Computed values

* kappa-Al2O3: r²SCAN lattice constant a 4.836 Å, lattice constant b 8.312 Å, lattice constant c 8.936 Å, density 3.771 g/cm³, mean distance to the nearest neighbour 1.797 Å; vs experiment: a = 4.834, b = 8.31, c = 8.935 Å (diffraction, on the paper's own axes), density = 3.72 g/cm³ (κ)